Calculated properties

Calculations on PbRuO2Se (P4/mmm) (at 15 GPa) with PBE yield a lattice parameter along the a axis of 3.911 Å, a c-axis length of 4.867 Å, a calculated density of 9.350 g/cm³, a mean nearest-neighbour distance of 2.213 Å and a mean distance d$_{avg}$ of the 4 nearest atoms from the Pb site of 2.766 Å. With PBE+D3(BJ), we obtain for ZrTe2O8 (P-3m1) a calculated density of 4.156 g/cm³, a mean nearest-neighbour distance of 1.846 Å, a lattice parameter along the a axis of 5.805 Å, a c-axis length of 6.496 Å and a mean distance d$_{avg}$ of the 4 nearest atoms from the Te site of 1.829 Å. With PBE, we obtain for PdPtGe (Pm, No. 6) ((010) in-plane biaxial strain of -0.8%) a density of electronic states g(E) within roughly 0.2 eV on either side of the Fermi level of 0.240 states/eV per atom, a strain energy per atom of 0.538 meV per atom and a mean in-plane stress (negative in compression) of -0.740 GPa. Calculations on Hg$_2$Zn$_5$S$_6$Se (R3m, No. 160) (ε$_{biax}$ = -2.25% in the (0001) plane, all other strains zero) with Stillinger-Weber (force field) yield a strain energy per atom of 11.76 meV per atom and a mean in-plane stress (negative in compression) of -3.924 GPa. With GFN1-xTB (tight binding), we obtain for ZrTi3O8 (Cmmm) (-2.4% biaxial strain in the (010) plane) a calculated E$_g$ (direct) of 1.600 eV. Calculations on NbTiS4 (P-6m2) with GFN1-xTB (tight binding) yield a lowest optical-branch frequency at the BZ center (negative for an imaginary mode) of -36.55 cm^-1. With PET-OMat-S (machine-learned potential), we obtain for Cu$_2$Co$_5$Ni (P4/mmm, No. 123) a G$_H$ of 76.96 GPa, a Hill-averaged Young's modulus of 201.2 GPa, an elastic constant C$_{11}$ of 314.8 GPa, an elastic constant C$_{12}$ of 77.71 GPa, an elastic constant C$_{13}$ of 139.1 GPa and an elastic constant C$_{33}$ of 223.9 GPa. In the lab, unstrained CsPbBr3 (Pm-3m) shows a volume of 40.45 Å³/atom (diffraction). With PBE, we obtain for alpha-CsPbBr$_3$ (+2.4% uniaxial deformation along [110]) an atomic volume of 44 Å³ per atom. With PET-OMat-S (machine-learned potential), we obtain for YAlSc8Ga2N12 (C2/m) a G$_H$ of 131.2 GPa, a Hill-averaged Young's modulus of 319.8 GPa, a Hill-averaged Poisson ratio of 0.218, a polycrystalline longitudinal elastic wave velocity v$_l$ of 8.724 km s⁻¹, a shear sound speed (polycrystalline) of 5.238 km s⁻¹ and a Debye characteristic temperature from elastic data of 768.1 K. With PBEsol, we obtain for Ba2Hf7Se16 (R-3) a hole eff. mass (directional harmonic avg.) of 1.014 m_e. As measured, unstrained Sn (Fd-3m) has a volume of 34.19 Å³/atom (diffraction). With PBE, we obtain for α-Sn ((001) in-plane biaxial strain of -1%) an atomic volume of 36 Å³ per atom. With PET-OMAD-S (machine-learned potential), we obtain for Ga$_8$P$_5$Bi$_2$Sb (R3m, No. 160) a lowest optical-branch frequency at the BZ center (negative for an imaginary mode) of 21.68 cm^-1. With revPBE+D3, we obtain for Sr$_2$CaO$_3$ (P-3m1, No. 164) ((0001) in-plane biaxial strain of +2.4%) a calculated VBM–CBM gap of 3.4 eV. With PBEsol, we obtain for Sr$_2$InNbO$_6$ (Fm-3m, No. 225) (remark: doubtful) an effective mass of electrons of 2.53 m_e. Calculations on RuNiAl$_2$ (P4/mmm, No. 123) with PBE yield an elastic constant C$_{13}$ of 114.7 GPa, an elastic constant C$_{33}$ of 312.0 GPa and an elastic constant C$_{44}$ of 106.3 GPa. Calculations on LaScAl2O6 (R32) with HSE06 yield a calculated E$_g$ (direct) of 5.610 eV.